First-principles data

TaIrCo₄ (No. 216), -1.5% biaxial strain in the (001) plane / DFT-LDA / net spin moment 0.51 μB per atom
InB₃N₄ (No. 38), +1.5% biaxial strain in the (010) plane, other dimensions held / TPSS / CBM effective mass 0.27 mₑ
Sc₂Nb₆AsP₃ (No. 38) / PET-OMAD-S (machine-learned potential) / bulk modulus B_0 160 GPa
Ti₃Mo₂Al (No. 123), at 4 GPa / optB88-vdW / calculated VBM–CBM gap 0.00 eV
VZnCd₂Al₃ (No. 12) / DFT (PBEsol) / D_calc 5.708 g/cm³ / avg. NN distance r_NN 2.711 angstrom / lattice parameter a 9.317 angstrom / lattice parameter b 5.545 angstrom / lattice constant c 5.684 angstrom / β angle of the conventional unit cell 123.3 °
IrRhNiAg (No. 35) / optPBE-vdW / mean density of states in a window of roughly ±0.2 eV centred on E_F 1.489 states/eV per atom / mean Fermi velocity ⟨v_F⟩ 2.842 10⁵ m/s / spin polarization P close to the Fermi level -11.96 % / largest atomic spin magnetic moment 0.476 μB
L12 CrPt3 (Pm-3m) / rev-vdW-DF2 / atomic volume 14.7 Å3/atom [experiment: volume 14.52 Å³/atom (diffraction)]
C₁₈H₁₂F₄ (No. 2), -2% uniaxial strain along [010] / HSE06+D3 / calculated minimum direct energy gap 2.397 eV / energy relative to the unstrained structure -0.117 meV/atom / uniaxial normal stress (compression negative) 0.047 GPa
MnV₅Cr₂ (No. 139) / DFT (r2SCAN) (remark: doubtful: a missing or small moment may come from starting with too little spin, or none) / mean density of states in a window of roughly ±0.2 eV centred on E_F 1.065 states/eV per atom / Voigt–Reuss–Hill shear modulus 36.71 GPa / Hill-averaged Young's modulus 104.5 GPa / C11 370.9 GPa / C12 160.2 GPa / C13 157.0 GPa
Cs₃Na₃Bi₂ (No. 156) / SG4 / E_form -0.31 eV/atom
SrLiSeF (No. 129) / hybrid DFT (HSE06) / calculated VBM–CBM gap 4.13 eV
Hf₄Ta₄TeSe₃ (No. 107) / DFT-LDA / atomic volume 19.5 Å3/atom